Computed values

HSE06@PBE run on Ga5AlAs6 in Pm finished: calculated band gap = 1.42 eV
DFT-PBE run on Cd1 O2 Zn1 in P3m1 (remark: doubtful: so small a gap may close between the k-points) finished: calculated band gap = 0.06 eV
DFT-PBEsol run on O10 Ta3 V1 in Amm2, [001], [100] shear strain component = +3% finished: nearest-neighbor distance averaged over all atoms = 1.821 angstrom, distance from O to its farthest first-shell neighbor = 1.992 angstrom
DFT-PBE run on Al2PAs in R3m finished: calculated min. direct gap = 2.125 eV
DFT-PBE run on Li1 Sb1 Zn1 in P4/nmm finished: formation energy = -0.32 eV per atom
PBE+D3(BJ) run on Al4 Sr1 in I4/mmm finished: V/N = 21.6 Å3/atom
DFT-PBEsol run on Cu2InGaO4 in C2/m, at 5 GPa finished: effective mass of electrons = 0.47 m₀
rSCAN run on Bi3 Sb1 Se6, 2D sheet, +1% in-plane uniaxial strain perpendicular to the shortest lattice vector (remark: doubtful) finished: E_vac − E_CBM = 5.07 eV
PW91 run on Be1 Cd3 S2 Se2 in P3m1, ε_biax = +1% in the (112̄0) plane finished: calculated min. direct gap = 0.793 eV
PBE+U run on Ba1 Mn2 O8 Sb2 in R3̄ finished: V/N = 15.6 Å3/atom
PET-OMat-S (machine-learned potential) run on rutile ZnF₂ finished: V/N = 12.2 Å3/atom [lab value: volume 11.56 Å³/atom (293 K, diffraction)]
SevenNet-0 (machine-learned potential) run on Hf1 Nb1 O4 in I4₁/amd finished: elastic stiffness c44 = 45.75 GPa, ν_H = 0.349, longitudinal wave speed c_L in a polycrystal = 6.083 km s⁻¹, isotropic aggregate V_S = 2.930 km s⁻¹, Debye temperature from elastic constants = 443.5 K
PET-OMAD-S (machine-learned potential) run on SnPb4CGe4 in R3m finished: compression modulus = 47 GPa
DFT-PBEsol run on monoclinic Cu₂GeS₃, ε_biax = +2% in the (001) plane finished: V/N = 18.4 Å3/atom
DFT-PBE run on SnPt2S6, sheet finished: E_vac − E_CBM = 4.46 eV
DFT-PBEsol run on S2 Se1 Sn3 in P3̄m1, uniaxially strained by +1% along [112̄0] finished: avg. transverse strain ε_T = -0.331 %
DFT-PBE run on B6 La3 Mn8 in Fmmm finished: formation energy = -0.21 eV per atom
PBE+D3(BJ) run on Br4 Ca1 Cd1 in P2/m, uniaxially strained by -3% along [001] finished: unit-cell edge length a = 6.362 angstrom, lattice constant b = 4.134 angstrom, c = 6.859 angstrom, density = 4.347 g/cm³, nearest-neighbor distance averaged over all atoms = 2.812 angstrom, shortest bond length from Ca to its first coordination sphere = 2.862 angstrom
DFT-PBE run on melilite-type Ba₂CoSi₂O₇ finished: magnetic moment per atom = 0.25 μ_B/atom
MACE-MPA-0+D3(BJ) (machine-learned potential) run on Hf3Ge3N8 in Imm2 (remark: without LO-TO splitting) finished: highest phonon wavenumber at q = 0 (without LO–TO splitting) = 777 cm⁻¹
DFT (LDA) run on delta-HfN finished: electronic density of states near the Fermi level (within about 0.2 eV) = 0.293 states/eV per atom, average Fermi velocity = 11.22 10⁵ m/s, Hill-averaged shear modulus G_H = 180.8 GPa, VRH Young's modulus = 453.8 GPa, elastic stiffness c11 = 692.5 GPa, elastic stiffness c12 = 116.5 GPa [lab value: shear modulus 202 GPa (cubic), Young's modulus 498 GPa (rock salt, orientation average from single-crystal elastic constants), C11 679 GPa (rock salt), C12 119 GPa (295 K, neutron scattering)]
PET-OMat-S (machine-learned potential) run on Al1 Bi1 Mn4 Pd2 in Cm (remark: not the ground state) finished: V/N = 16.3 Å3/atom
SCAN run on Al1 Ga1 in Pm3̄m finished: formation energy = 0.06 eV per atom
PBE0 run on Al2 N4 Sc1 Y1 in Pmm2 finished: calculated band gap = 2.60 eV